crystal & space group & case & theory & remark & result & lab value \\
\hline
GaAs (gallium arsenide) & P3m1 & V_Ga×, 36-atom supercell & DFT-PBE & doubtful & net spin moment of the cell 0.249 μB; largest spin moment on one atom 0.033 μB & - \\
Au & Im-3m & (110) surface, 11.5 Å film & PBE+D3(BJ) & doubtful: it includes the strain energy of another functional's geometry & surface energy 1.40 J/m² & Au (Fm-3m): mean surface energy 1.41 J/m² (at melting point, in vacuum, zero creep) \\
Nb1 O5 Ta1 & Pm & N_O (next to 2 Ta), 1 out of 20 & DFT-PBEsol & - & substitution energy 5.29 eV & - \\
GeSc2Se2Te2 & Imm2 & (010) surface, 5.7 Å film & PET-MAD-S 1.6 (machine-learned potential) & - & surface energy 0.22 J/m² & - \\
Al5InP5As & R3 & - & GFN1-xTB (tight binding) & - & transverse speed of sound in a polycrystal 3.277 km/s; elastic Debye temperature 387.5 K & - \\
Cs1 K1 O1 & F4̄3m & V_K×, 48-atom supercell & DFT (LDA) & - & mean outward shift of the defect site's first shell of neighbours 0.599 Å; largest shift of a host atom 0.599 Å & - \\
hexagonal molybdenum ditelluride & - & sheet, layer count 1 & DFT (LDA) & - & computed band gap 1.12 eV & MoTe2 (P63/mmc): optical gap 1.15 eV (film, 2 layers, 2 K, photoluminescence) \\
ordered Al₀.₇₅In₀.₂₅N(010) surface & Cm & t_film = 8.0 Å & DFT-PBEsol & - & ionization energy 5.49 eV & - \\
FeCr₂S₄ (iron chromium sulfide) & Fd3̄m & Fe_Cr×, 28-atom supercell & DFT-r2SCAN & - & density of states within about 0.4 eV of the Fermi level 0.370 states/eV per atom; spin polarisation near the Fermi level 68.55 %; net spin moment of the cell 8.082 μB; largest spin moment on one atom 3.116 μB & - \\
ordered In₀.₅Ga₀.₅S₀.₅Se₀.₅ & R3m & sheet, 2L & r2SCAN+D4 & doubtful & electron affinity 4.44 eV & - \\
ordered Sb₂S₀.₅SeTe₁.₅ & Cm & sheet, layer count 1 & HSE06@PBE & doubtful & electron affinity 4.01 eV & - \\
Al1 Si2 Sn1 Y2(010) surface & C2/m & t_film = 4.2 Å & PET-OMat-S (machine-learned potential) & - & surface energy 0.94 J/m² & - \\
FeSbO₄ (iron antimonate) & Cmmm & V_O× (next to 2 Fe and 1 Sb), 24-atom supercell & optB88-vdW & - & net spin moment of the cell 0.000 μB; largest spin moment on one atom 3.914 μB & - \\
Al7 Cu1 & Cmmm & - & AM05 & doubtful: the k-mesh, or the interpolation on it, may be too coarse & density of states within about 0.2 eV of the Fermi level 0.363 states/eV per atom & - \\
TiS₃ (titanium trisulfide) & P2₁/m & sheet, layer count 1 & PBE+D3(BJ) & - & mean distance to the nearest neighbour 2.247 Å; height between the outermost atoms 5.671 Å; lattice constant a 3.376 Å; lattice constant b 4.918 Å & - \\
ordered GaSe₀.₅S₀.₅ & R3m & sheet, layer count 1 & PBE0@PBE & - & computed band gap 3.83 eV & - \\